First-principles data

Within GGA-PBE, LiLa$_4$CoO$_8$ (lithium lanthanum cobalt oxide) (space group Cmmm) is found to have a calculated min. direct gap of 1.09 eV.
Within HSE06, LiSrAgC4 (space group P1) is found to have a calculated min. direct gap of 3.80 eV.
Within r²SCAN+U, F$_4$Li$_2$Mn$_3$O$_2$ (space group C2) is found to have a calculated min. direct gap of 2.07 eV.
Within HSE06, K2BeSiO4 (space group I-4) is found to have a calculated min. direct gap of 6.64 eV.
Tl2LuYTe4 (space group I-42m) was studied in HSE06, where its calculated min. direct gap equals 1.64 eV.
Within HSE06, BaCdS$_2$ (barium cadmium sulfide) (space group Pnma) is found to have a calculated min. direct gap of 2.78 eV.
Cs$_2$NaLuF$_6$ (cesium sodium lutetium fluoride) (space group Fm-3m) was studied in PBE0, where its calculated min. direct gap equals 9.62 eV, its crystal density equals 5.15 g/cm³ and its signed distance to the hull of all other phases (positive above) equals -24 meV/atom.
Within HSE06, PbW$_2$O$_7$ (lead tungsten oxide) (space group Fmm2) is found to have a calculated min. direct gap of 3.03 eV.
Within r²SCAN+U, CoMnO$_6$SrY (space group P-1) is found to have a calculated min. direct gap of 1.43 eV.
potassium tetraselenoantimonate (K$_3$SbSe$_4$) (space group R3c) was studied in HSE06, where its calculated min. direct gap equals 2.40 eV.
SrGaSnH (space group P3m1) was studied in r²SCANh, where its calculated min. direct gap equals 1.33 eV, its crystal density equals 5.23 g/cm³ and its signed distance to the hull of all other phases (positive above) equals -14 meV/atom.
Cs2Co2O5 (space group R32) was studied in r²SCAN+U, where its calculated min. direct gap equals 1.73 eV.
Within r²SCAN+U, TiNbO$_3$ (titanium niobium oxide) (space group R3c) is found to have a calculated min. direct gap of 0.37 eV.
Within HSE06, BrCu$_6$PS$_5$ (space group R3c) is found to have a calculated min. direct gap of 2.09 eV, a crystal density of 4.69 g/cm³ and a signed distance to the hull of all other phases (positive above) of -11 meV/atom. Experimentally, BrCu6PS5 (F-43m) has a band gap of 2.2 eV (powder, UV-vis-NIR diffuse reflectance) and a density of 4.68 g/cm³ (298 K).
Within HSEsol, MgBe4TeSe4 (space group P21) is found to have a calculated min. direct gap of 3.96 eV, a bandgap calculated with spin–orbit coupling (SOC) of 3.65 eV, a crystal density of 4.32 g/cm³ and a signed distance to the hull of all other phases (positive above) of 48 meV/atom.
KAuCl2 (space group I4/mcm, tetragonal) was studied in r²SCAN, where its calculated min. direct gap equals 3.67 eV.